MoCr3Al2C2 (space group No. 156), (10-10) plane strained biaxially by +1%
functional: HSEsol
mean atomic volume: 11.2 Å³/atom

BiGaO3 (space group No. 167)
functional: GGA-PBEsol
mean atomic volume: 11.6 Å³/atom

pyrochlore Bi2Ir2O7
functional: WC
mean atomic volume: 12.5 Å³/atom

CaCuSb (space group No. 194)
functional: vdW-DF-cx
mean atomic volume: 22.7 Å³/atom
experimental value: volume = 23.29 Å³/atom (diffraction)

Hg3Be4S3Te4 (space group No. 160)
functional: GGA-PBEsol
mean atomic volume: 23.3 Å³/atom

stannite-type Cu2ZnGeS4, +1% strain applied along the [001] axis
functional: GGA-PBEsol
mean atomic volume: 18.3 Å³/atom

V8Co (space group No. 139)
functional: PET-OMat-S (machine-learned potential)
mean atomic volume: 13.0 Å³/atom

C3H20N4O10 (space group No. 42)
functional: rVV10
mean atomic volume: 8.0 Å³/atom
experimental value: volume = 8.10 Å³/atom (diffraction)

Ga2PSb (space group No. 156), P3m1 chemical order, 50% hetero-pairs
functional: SevenNet-0 (machine-learned potential)
mean atomic volume: 24.9 Å³/atom

VZnCd2In3 (space group No. 12)
functional: GGA-PBEsol
mean atomic volume: 20.5 Å³/atom

beta-TeO2, external pressure of 8 GPa
functional: r2SCAN+D3(BJ)
remark: doubtful: it relaxed to a cell whose proportions differ from the given one's by over 8%
mean atomic volume: 13.0 Å³/atom
experimental value: TeO2 (Pbca) at ambient pressure: volume = 15.36 Å³/atom (diffraction)

TiZr3S6Se2 (space group No. 166)
functional: r2SCANh
mean atomic volume: 23.4 Å³/atom

C10H6N2O4 (space group P-1)
functional: PET-OMat-S+D3(BJ) (machine-learned potential)
mean atomic volume: 9.8 Å³/atom
experimental value: volume = 10.78 Å³/atom (diffraction)

PtCo3B2 (space group No. 42)
functional: PET-OMat-S (machine-learned potential)
mean atomic volume: 9.7 Å³/atom

Ta5WMo6 (space group No. 71)
functional: SevenNet-l3i5 (machine-learned potential)
mean atomic volume: 16.8 Å³/atom

BaSrTi2O6 (space group P4/mmm), +1.6% biaxial strain in the (001) plane
functional: rigid-ion Morse (force field)
mean atomic volume: 12.6 Å³/atom

Ni8B3C (space group No. 89), (110) plane strained biaxially by +2.4%
functional: GGA-PBEsol
mean atomic volume: 8.7 Å³/atom

SnNS3 (space group No. 148), -2.4% strain applied along the [11-20] axis
functional: rev-vdW-DF2
mean atomic volume: 19.8 Å³/atom

Ba2LaRuO6 (space group No. 2)
functional: GGA-PBEsol
mean atomic volume: 15.4 Å³/atom
experimental value: volume = 15.59 Å³/atom (diffraction)

Ga3AlSe2S2 (space group No. 156), -1.2% strain applied along the [1-100] axis
functional: r2SCAN+D3(BJ)
mean atomic volume: 22.8 Å³/atom

Au8Ag (space group I4/mmm), +0.5% uniaxial strain along [110]
functional: r²SCAN
mean atomic volume: 17.7 Å³/atom

CdZnS2 (space group No. 123)
functional: N12
mean atomic volume: 17.9 Å³/atom

MgZn2Se2Te (space group P3m1)
functional: r²SCAN
mean atomic volume: 25.9 Å³/atom

Al2Ga3N3As2 (space group No. 5), (001) plane strained biaxially by +1.5%
functional: r²SCAN
mean atomic volume: 15.0 Å³/atom